First-principles data

compound; space group; case; experiment; theory; remark; result
rhombohedral KPF₆; R3̄, #148; -; KPF6 (Pa-3): volume 14.32 Å³/atom (diffraction); r²SCAN; -; mean atomic volume 12.9 Å³/atom
Rb10Cd2O7; P-1; interstitial O; -; r²SCAN; -; "O binding energy (one added atom) 1.24 eV; relaxation volume Ω_rel of an interstitial oxygen atom 2.6 Å³; ΔM_tot of the cell on adding one O atom 0.00 μB"
NiTi2S4; C2/m; (101) surface; -; r2SCAN+rVV10; -; work function Φ 4.79 eV
orthorhombic NiNdGe; Pnma, #62; -; -; r²SCAN; -; "D_calc 8.01 g/cc; formation energy ΔE_cp relative to the most competing phases 40 meV per atom; electronic density of states at the Fermi level N(E_F) 0.84 per eV per atom"
cubic La₇Te₈; Fm3̄m, #225; -; -; r2SCAN+rVV10; -; heat of formation -1.85 eV per atom
ZrO2: monoclinic ZrO2 with 1 N and 3 H added, and 2 O removed, in charge state +2, structure 6e9b02; -; -; -; PBEsol; -; total energy change from the initial state -4.31 eV
Sr2PN3; Cmcm; -; -; r²SCAN; -; heat of formation -1.11 eV per atom
tetragonal InK₄Cl₅; I4/m, #87; -; -; r2SCAN+rVV10; -; "D_calc 2.44 g/cc; formation energy ΔE_cp relative to the most competing phases 31 meV per atom; crystal binding energy relative to isolated atoms 3.30 eV per atom"
orthorhombic NbRbB₂O₆; Pmn2₁, #31; -; -; r²SCAN; -; calculated E_g 3.82 eV
hexagonal AlRuTh; P6̄2m, #189; (101̄0) surface plane; -; r²SCAN; -; work function Φ 2.94 eV
rhombohedral Pt₆Y₅Pr₄; R3, #146; -; -; r²SCAN; 4f levels left out; calculated E_g 0.00 eV
oxygen-bridged dimer H₂N–Si(NH)–O–Si–H; -; -; -; PBE; -; strain and crowding energy E_strain+crowding 0.83 eV per dimer